First-principles data

Compound; Symmetry; Theory; Result; lab value
rock-salt YbS; Fm-3m; r2SCAN-L; formation energy -2.34 eV atom⁻¹; formation enthalpy = -97.9 kcal/mol (298 K)
KEuPSe4; P2_1/m, monoclinic; HSE06; volume per atom 31.0 A^3/atom; volume = 29.30 Å³/atom (173 K, diffraction)